DFT results

Task: estimate the SevenNet-l3i5 (machine-learned potential) result for CoNi2WO6 [#146].
Answer: K_0 137 GPa

Q: What does SevenNet-0 (machine-learned potential) give for Tl2Al2SO3 [#166]?
A: The K_0 is 69 GPa.

Task: estimate the MACE-MPA-0 (machine-learned potential) result for CoAuGa3 [#156].
Answer: K_0 112 GPa

Task: estimate the rigid-ion Morse (force field) result for pyrite-type SnO2 [Pa-3].
Answer: K_0 230 GPa
In experiments on it, the bulk modulus is 307 GPa (powder, diamond-anvil X-ray diffraction).

Q: What does PBE give for rock-salt PbSe [Fm-3m]?
A: The K_0 is 47 GPa.
In the lab, PbSe (Fm-3m) shows a bulk modulus of 48.5 GPa.

Task: estimate the PBEsol result for NbTaC2 [#123].
Answer: K_0 333 GPa

Q: What does MACE-MPA-0 (machine-learned potential) give for BaSrNb2O6 [#123]?
A: The K_0 is 163 GPa.

Q: What does PBEsol give for body-centered cubic vanadium metal?
A: The K_0 is 198 GPa.
In experiments on V (Im-3m), the bulk modulus is 160 GPa (bcc).

Q: What does MACE-MPA-0 (machine-learned potential) give for CdZnSe2 [#115]?
A: The K_0 is 47 GPa.

Q: What does PBEsol give for 3C-metallic silver?
A: The K_0 is 120 GPa.
Experiment gives it a bulk modulus of 100.7 GPa (300 K).

Q: What does PBEsol give for BaMgSi [#129]?
A: The K_0 is 37 GPa.

Q: What does SevenNet-l3i5 (machine-learned potential) give for ZrIr4Al [#216]?
A: The K_0 is 268 GPa.

Task: estimate the MACE-MPA-0 (machine-learned potential) result for SiGe [#8].
Answer: K_0 78 GPa

Task: estimate the MACE-MPA-0 (machine-learned potential) result for La2FeAlO6 [#225].
Answer: K_0 161 GPa

Q: What does EAM (force field) give for ZrTa [P-3m1] (remark: doubtful: it relaxed to a cell whose proportions differ from the given one's by over 8%)?
A: The K_0 is 111 GPa.

Q: What does SevenNet-l3i5+D3(BJ) (machine-learned potential) give for CSiO4 [#20]?
A: The K_0 is 49 GPa.